First-principles data

Compound & Space group & Case & experiment & Functional & Remark & Result \\
\hline
Au & - & - & shear modulus = 28 GPa (fcc, 293 K), Young's modulus = 74.5 GPa (fcc), C11 = 186 GPa (fcc), C12 = 162.98 GPa (single crystal, 296.5 K) & PBEsol & - & DOS near EF (about ±0.2 eV) 0.283 states/eV per atom; average band velocity magnitude at EF 13.38 10⁵ m/s; polycrystalline shear modulus in the Voigt-Reuss-Hill approximation 24.59 GPa; E_VRH 70.51 GPa; elastic tensor component C11 195.1 GPa; elastic tensor component C12 168.0 GPa \\
Ti3C2Ge MAX phase & - & at 4.5 GPa & - & r2SCAN & - & ΔV/V0 -2.254 % \\
AlCdZr4C2 & P-6m2 & under biaxial strain of +0.75% in the (0001) plane & - & LDA & - & theoretical bandgap energy 0.00 eV \\
rhombohedral TiBaO3 & - & - & - & r2SCAN & doubtful: it includes the strain energy of another functional's geometry & energy difference ΔE with respect to the P4mm phase -0.79 meV per atom \\
MoCr2ZrN4 & P3m1 & P3m1 ordered phase, 12% dissimilar pairs & - & LDA & not the ground state & magnetic moment 0.00 Bohr magnetons per atom \\
Al3Ga3P5As & P3m1 & - & - & MACE-MPA-0 (machine-learned potential) & - & lowest zone-center optical phonon frequency (negative if imaginary) 47.98 cm⁻¹ \\
Na5LiS6 & Amm2 & - & - & r2SCAN & - & formation enthalpy -1.01 eV atom⁻¹ \\
NbTaLi2O6 & R3 & under biaxial strain of +4.5% in the (0001) plane & - & HSE06@PBE & - & theoretical min. direct gap 5.841 eV \\
Fe2YSi2 & I4/mmm & - & - & r2SCAN & - & DOS near EF (about ±0.2 eV) 0.819 states/eV per atom \\
Ta2PbLi2O7 & I4/mmm & - & - & SevenNet-0 (machine-learned potential) & without LO-TO splitting & highest-frequency Γ mode without LO–TO splitting 765 cm⁻¹ \\
MoSi2-type AlAu2 & - & -3% strain along [001], no Poisson relaxation & - & PET-OMat-S (machine-learned potential) & - & lowest zone-center optical phonon frequency (negative if imaginary) 91.64 cm⁻¹ \\
MnNbGe & P-62m & - & - & LAK & - & theoretical bandgap energy 0.00 eV \\
BaAlBO3F2 & P-62c & - & BaAlBO3F2 (P63/m): volume = 12.12 Å³/atom (diffraction) & r2SCAN & - & atomic volume 12.1 Å³/atom \\
B2 AgSc & Pm-3m & - & volume = 19.86 Å³/atom (diffraction) & PBE & - & atomic volume 20.2 Å³/atom \\
fluorite-type NiSi2 & - & - & volume = 13.17 Å³/atom (diffraction) & GFN1-xTB (tight binding) & - & atomic volume 15.0 Å³/atom \\
ZnCdBr2I2 & Pmm2 & - & - & PBE+D3(BJ) & - & formation enthalpy -0.92 eV atom⁻¹ \\
InLiCs2Cl6 & P4/mmm & - & - & revPBE+D3(BJ) & - & theoretical min. direct gap 0.950 eV \\
VWSe2Te2 & P-6m2 & - & - & rev-vdW-DF2 & - & theoretical density 7.967 g/cm3; mean nearest-neighbor separation 2.623 angstrom; a-axis length 3.440 angstrom; c-axis length 13.18 angstrom; average V-site bond length (6 nearest neighbors) 2.523 angstrom \\
Al2BiLaO6 & R32 & - & - & LDA & - & theoretical min. direct gap 2.767 eV \\
Mn3Rb2CsF9 & P6_3/mmc & - & - & PBE+U & - & magnetic moment 0.00 Bohr magnetons per atom \\
PbO & - & two-dimensional structure, uniaxial strain εyy = +1.5%, y in-plane and ⊥ shortest lattice vector & - & rSCAN & - & theoretical min. direct gap 2.885 eV \\
Ta2O5 & Cmmm & under biaxial strain of +2% in the (100) plane & unstrained Ta2O5 (phase not stated): electronic permittivity = 4.84 (refractive index squared), refractive index = 2.24 (single crystal, at 514.5 nm) & PBE & - & lowest zone-center optical phonon frequency (negative if imaginary) -207.5 cm⁻¹; direction-averaged optical dielectric constant 5.546; n_avg (long-wavelength limit, mean over directions) 2.355 \\
Pd2TeSeS2 & - & two-dimensional structure, -1% in-plane biaxial strain & - & PBE & - & mean nearest-neighbor separation 2.340 angstrom; z_max − z_min of the atomic positions 1.663 angstrom; d_min(Se–first shell) 2.285 angstrom; longest center-to-vertex distance in the Se coordination polyhedron 2.455 angstrom \\
GaInO3 & R3c & - & - & PBEsol & - & electron effective mass 0.18 m0 \\